GaB7N8 [Imm2], at 1.5 GPa
functional: r2SCAN+D3(BJ)
volume: 9.4 Å^3/atom

MnTe [Fm-3m]
functional: DFT-PBEsol
volume: 21.8 Å^3/atom
experiment: MnTe (P63/mmc): volume = 25.25 Å³/atom (diffraction)

La3LuO6 [Pm]
functional: MACE-MPA-0 (machine-learned potential)
volume: 16.1 Å^3/atom

HfO2 [P-3m1, #164]
functional: r2SCAN+rVV10
volume: 13.5 Å^3/atom
experiment: HfO2 (P21/c): volume = 11.53 Å³/atom (diffraction)

MgPbF6 [P4/mmm, #123]
functional: MACE-MPA-0 (machine-learned potential)
volume: 18.8 Å^3/atom
experiment: MgPbF6 (R-3): volume = 13.88 Å³/atom (diffraction)

HgZnSn2O6 [R3, #146], (0001) biaxial strain, ε = +1.2%
functional: DFT-PBE
volume: 13.1 Å^3/atom

AuCuSn2 [P3m1], +1% uniaxial strain along [0001]
functional: DFT (LDA)
volume: 19.9 Å^3/atom

Cu2AuIn [F-43m, #216], at 12 GPa
functional: r2SCAN+D3(BJ)
volume: 14.3 Å^3/atom

TaSbSe5 [I4mm, #107]
functional: MACE-MPA-0 (machine-learned potential)
volume: 47.3 Å^3/atom

ordered Ta0.5Nb0.5Al5 [P312, #149]
functional: DFT-PBE
volume: 16.4 Å^3/atom

Zn2SSe [P-4m2]
functional: PET-OMat-S (machine-learned potential)
volume: 21.9 Å^3/atom

Pb2HfNbO6 [P4/mmm, #123], (100) biaxial strain, ε = +2.25%
functional: DFT-PBE
volume: 14.4 Å^3/atom

ordered Sn0.5Ge0.5S [Cm, #8]
functional: PET-OMat-S (machine-learned potential)
volume: 23.4 Å^3/atom

CaHfCu7Hg3 [Pm]
functional: DFT-PBEsol
volume: 16.3 Å^3/atom

TaTe4 [P4/mcc, #124]
functional: DFT-PBE
volume: 30.5 Å^3/atom
experiment: TaTe4 (P4cc): volume = 28.89 Å³/atom (diffraction)

In5AlP4As2 [P3m1], -1% biaxial strain in the (0001) plane
functional: GFN1-xTB (tight binding)
volume: 25.5 Å^3/atom

NiZn3Fe8O16 [Pmm2, #25]
functional: PBE+U
volume: 11.1 Å^3/atom

TaVO4 [Cmmm], +1.6% biaxial strain in the (001) plane
functional: DFT-PBE
volume: 11.5 Å^3/atom

LaSiGeTaO8 [I-4m2, #119], (100) biaxial strain, ε = -1.5%
functional: DFT-PBE
volume: 12.4 Å^3/atom

TaAg2 [I4/mmm, #139], at 9 GPa
functional: DFT-PBEsol
volume: 15.9 Å^3/atom

GeSi2 [I-4m2, #119], (001) biaxial strain, ε = -1%
functional: DFT (LDA)
volume: 20.4 Å^3/atom

TaVIr2 [P4/mmm, #123]
functional: PET-OMat-S (machine-learned potential)
volume: 15.0 Å^3/atom

Li2CoRhO4 [C2/m, #12], (100) biaxial strain, ε = -1.5%
functional: PET-OMat-S (machine-learned potential)
volume: 8.7 Å^3/atom

Bi5AsSe4Te5 [P3m1, #156]
functional: PBE+D3(BJ)
volume: 29.9 Å^3/atom

V3InN4 [Pm-3m, #221]
functional: DFT-PBEsol
remark: not the ground state
volume: 9.7 Å^3/atom

LuPrSn6 [P4/mmm, #123], (001) biaxial strain, ε = -0.8%
functional: DFT-PBE
volume: 26.2 Å^3/atom

Y2ScAlO6 [P4/mmm, #123]
functional: MACE-MPA-0 (machine-learned potential)
volume: 11.6 Å^3/atom

PbCdSeTe [P3m1, #156]
functional: PET-OMat-S (machine-learned potential)
volume: 38.8 Å^3/atom

NiPO4 [P3121, #152]
functional: DFT-PBE
volume: 13.8 Å^3/atom

Hf2Zr2NbN5 [I4/mmm], at 2.5 GPa
functional: PET-OMAD-S (machine-learned potential)
volume: 11.3 Å^3/atom

Sr3Sn2O7 [I4/mmm, #139]
functional: DFT-r2SCAN
volume: 14.2 Å^3/atom
experiment: Sr3Sn2O7 (Cmcm): volume = 14.12 Å³/atom (diffraction)

GaAl2PAs2 [P3m1, #156]
functional: RPBE
volume: 23.5 Å^3/atom